DFT results

r²SCAN run on Zn2V1.5P0.5O7 (C2/m), randomly mixed alloy finished: volume = 12 Å³/atom
r²SCAN run on Sr-åkermanite (Sr2MgSi2O7) (P-421m) finished: volume = 14 Å³/atom; vs experimental value: volume 13.81 Å³/atom (293 K, diffraction)